LDA gives Cu$_{4}$Cd$_{3}$SnBi$_{4}$ [P-43m] a N(E) within ~0.4 eV of E$_{F}$ of 0.328 states/eV per atom.
PBEsol gives Pd$_{2}$NiSb$_{4}$ [R-3m] a cell volume per atom of 20.6 Å3/atom.
HSE06 gives ZnSc4As4S [R3m] a calculated lowest direct bandgap of 2.038 eV.
PET-MAD-S 1.6 (machine-learned potential) predicts that InGaAlP$_{3}$ [I4mm] has a G$_{Hill}$ of 45.58 GPa, an aggregate Young's modulus Y (VRH) of 115.2 GPa, a second-order elastic constant C$_{11}$ of 165.6 GPa, a second-order elastic constant C$_{12}$ of 70.86 GPa, a second-order elastic constant C$_{13}$ of 36.31 GPa and a second-order elastic constant C$_{33}$ of 129.1 GPa.
MACE-MPA-0 (machine-learned potential) gives Sr$_{2}$SnO$_{2}$S$_{2}$ [C2/m] a cell volume per atom of 20.1 Å3/atom.
r2SCAN predicts that fluorite ceric oxide has a cell volume per atom of 13.4 Å3/atom. In experiments on it, the volume is 13.20 Å³/atom (diffraction).
PBEsol gives Sc$_{2}$TiO$_{5}$ [Cmcm] (+1.6% biaxial strain in the (001) plane) a cell volume per atom of 12.7 Å3/atom.
PBE+U gives RbB$_{2}$VO$_{6}$ [Pmn2$_{1}$] a formation energy of -2.62 eV/atom.
HSE06+D3 gives CaPS3 [R-3] (+3% uniaxial strain along [1-100]) a calculated lowest direct bandgap of 3.903 eV, a strain energy per atom of 3.774 meV per atom and a σ (uniaxial, tension positive) of 1.714 GPa.
r2SCAN+rVV10 predicts that SbAlPAs [R3m] has a formation energy of 0.11 eV/atom.
HSE06 gives Pb$_{2}$CdS$_{2}$Se [Imm2] (+2.25% shear strain between [001] and [100]) an average nearest-neighbor distance ⟨d$_{NN}$⟩ of 2.765 Å, a shortest S nearest-neighbour distance of 2.644 Å and a maximum distance from S to its first-shell neighbors of 3.099 Å.
PBEsol predicts that InAl2P2As [P3m1] has an electron band mass of 0.42 m_e.